Simulation summary

## Sr5Co2Fe2O11 (I4/mmm), pH: 13
a Pourbaix diagram (r²SCAN+U, with tabulated energies of ions and oxides) results
ΔG_pbx (pH 13, 1.23 V): 0.26 eV per atom
mole fraction of constituent elements other than O and H leached or evolved as gas at 1.23 V, pH 13: 56 %
Pilling–Bedworth ratio for the O-containing solids formed at pH 13 and 1.23 V: 0.4